First-principles data

- MnRuBr6 (space group C2/m): r2SCAN+rVV10 E_f -0.86 eV/atom
- Hf2TaSe6 (space group R-3), (0001) biaxial strain, ε = -0.8%: rev-vdW-DF2 computed bandgap 0.00 eV
- Ba5AuZn4 (space group P4/mmm): DFT-r2SCAN elastic stiffness coefficient c33 39.19 GPa, elastic stiffness coefficient c44 15.96 GPa, Voigt-Reuss-Hill Poisson ratio ν_VRH 0.267, longitudinal wave speed c_L in a polycrystal 2.763 km/s, S-wave velocity of the polycrystalline material 1.557 km/s, Debye temperature from elastic constants 160.1 K
- distorted 1T-niobium ditelluride: HSE06+D3(BJ) (remark: doubtful: it includes the strain energy of another functional's geometry) E_f -0.54 eV/atom
- AgNi2IO6 (space group R3), (0001) biaxial strain, ε = +2%: DFT-HSE06 (remark: not the ground state) magnetic moment per atom 0.40 μB per atom
- V6MnCo (space group Cmmm), +1.5% biaxial (010) strain at constant perpendicular cell length: HISS electronic density of states near the Fermi level (within about 0.4 eV) 0.724 states/eV per atom
- IrCo3Ru (space group R3m): DFT-PBEsol (remark: doubtful) electronic density of states near the Fermi level (within about 0.2 eV) 1.379 states/eV per atom
- KTO (KTaO3) (space group Pm-3m), (110) biaxial strain, ε = -1%: DFT-HSE06 (remark: doubtful) hole conductivity effective mass (directional harmonic mean) 1.410 m0
- WTiSiC3 (space group P3m1): PET-OMat-S (machine-learned potential) elastic stiffness coefficient c44 28.91 GPa, Voigt-Reuss-Hill Poisson ratio ν_VRH 0.362
- CrRh2Sn (space group Fm-3m): PBEsol+DMFT largest paramagnetic-state d-shell local moment at long times 3.971 μ_B, largest unscreened (instantaneous) d-shell local moment 4.115 μ_B
- ordered In0.5Al0.5Se (space group I-42d): DSH computed lowest direct bandgap 2.460 eV
- AgCu2Al4 (space group R-3m): DFT-r2SCAN a-axis lattice constant 2.786 Å, c 46.11 Å, mass density 5.509 g/cm³, average nearest-neighbor distance 2.643 Å, distance from silver to the closest atom in its first coordination shell 2.741 Å, distance from Ag to its farthest first-shell neighbor 2.786 Å
- Pt5Au (space group P-62m), same cell size and shape as Pt5Cu: EAM (force field) compression modulus 326 GPa
- krypton (Kr) (space group Fm-3m): PBEsol+D3 average volume per atom 43.2 Å³/atom
- ZnH12TeO9 (space group R3), pressurized to 3 GPa: mBEEF electron band mass 1.73 m0
- cobalt monoboride (CoB) (space group I41/amd): PBEsol+DMFT computed bandgap 0.00 eV; vs expt.: CoB (Pnma): band gap 0 eV (a metal, no gap)
- SrCd3Al2 (space group P6/mmm), same cell size and shape as SrAg3Al2: DFT-HSE06 electronic density of states near the Fermi level (within about 0.2 eV) 0.234 states/eV per atom, Hill shear modulus 40.44 GPa, Hill-averaged Young's modulus 104.1 GPa, elastic stiffness coefficient c11 130.4 GPa, elastic stiffness coefficient c12 44.90 GPa, elastic stiffness coefficient c13 56.07 GPa
- La8P4Se2S (space group C2/m), [010] axis strained uniaxially by -2.4%: DFT-r2SCAN a-axis lattice constant 12.08 Å, length of lattice vector b 11.78 Å, c 8.558 Å, mass density 5.483 g/cm³, average nearest-neighbor distance 2.938 Å, distance from lanthanum to the closest atom in its first coordination shell 2.929 Å
- cubic perovskite cesium lead tribromide, [110] axis strained uniaxially by +0.5%: DFT-r2SCAN average volume per atom 42.0 Å³/atom; vs expt.: unstrained CsPbBr3 (Pm-3m): volume 40.45 Å³/atom (diffraction)
- barium indate (Ba2In2O5) (space group Ima2), (001) biaxial strain, ε = +1%: DFT-PBEsol computed lowest direct bandgap 0.858 eV; vs expt.: Ba2In2O5 (Ima2): optical gap 2.94 eV (at an unstated temperature, by diffuse reflectance spectroscopy, on a polycrystal)
- ZrCuF6 (space group Fm-3m), same cell size and shape as ZrAuF6: DFT (LDA) (remark: doubtful: the average over energy may be far from the value at the Fermi level itself, and can even change the other way) electronic density of states near the Fermi level (within about 0.2 eV) 0.544 states/eV per atom
- IrRuO3 (space group Pm-3m): DFT-r2SCAN (remark: doubtful: two programs disagree under PBEsol) largest atomic spin magnetic moment 2.532 μ_B
- Hf2Co3Si4 (space group P-3m1): N12 average volume per atom 14.6 Å³/atom
- La2AgHg (space group Fm-3m): DFT-r2SCAN (remark: doubtful) electronic density of states near the Fermi level (within about 0.2 eV) 0.946 states/eV per atom